First-principles data

| Crystal | Space group | Case | experiment | Functional | Remark | Result |
|---|---|---|---|---|---|---|
| PtNi | R-3m | - | PtNi (disordered, Fm-3m): saturation moment per atom = 0.25 μB (disordered, vibrating sample magnetometer) | PBEsol | - | net moment 0.48 μB per atom |
| LaRu2Sb2 | I4/mmm | - | - | PBEsol | - | lowest optical phonon at the zone centre (negative if imaginary) 86.30 cm⁻¹; resistivity from phonons at 300 K (in the basal plane) 66.74 μΩ cm; resistivity from phonons at 300 K (along c) 19.55 μΩ cm; electron-phonon coupling constant λ 0.452; electrons' mean free path at 300 K 5.877 nm |
| Ti₃Al intermetallic | I4/mmm | at the lattice parameters of Ti₃In | unstrained Ti3Al (P63/mmc): resistivity = 118 μΩ cm (295 K) | PBEsol | - | resistivity at 300 K 57.8 μΩ cm |
| Ga₄Al₂N₄SbP | Cm | +3% biaxial strain parallel to (100) | - | r²SCAN | - | longest distance from N to its first shell of neighbours 2.117 Å; strain normal to the (100) plane -1.402 % |
| HfSnPtSe₃S₃ | P1 | - | - | HSE06 | - | calculated band gap 1.69 eV |
| Cr₄Te₅Se₃ | R3 | - | - | r2SCAN+rVV10 | - | calculated band gap 0.00 eV |
| tantalum aluminum boride (Ta₃AlB₈) | P6/mmm | - | - | r²SCAN | - | density 10.09 g/cm³; mean distance to the nearest neighbour 1.974 Å; lattice constant a 3.048 Å; lattice constant c 13.43 Å; mean distance from the Ta site to its 12 nearest neighbours 2.445 Å |
| La₂Y₄SnSiC₂ | I4/mmm | - | - | PET-MAD-S 1.6 (machine-learned potential) | - | energy of formation -0.62 eV per atom |
| TaWV2S8 | P3m1 | - | - | rVV10 | - | elastic constant C13 11.22 GPa; elastic constant C33 56.64 GPa; elastic constant C44 8.84 GPa; largest spin moment on one atom 0.836 μB; Poisson's ratio (Hill average) 0.275 |
| HfNb2WO10 | P4mm | - | - | PBEsol+U | doubtful | hole mass (harmonic mean over directions) 0.602 m_e |
| Ni₂GeO₆ | C2/m | - | - | LDA+U | - | volume 9.6 Å³ per atom |
| strontium iridium oxide (SrIr₂O₆) | P3̄1m | shear strain of +1.8% between the [112̄0] and [11̄00] directions | - | r²SCAN | - | net moment 0.23 μB per atom |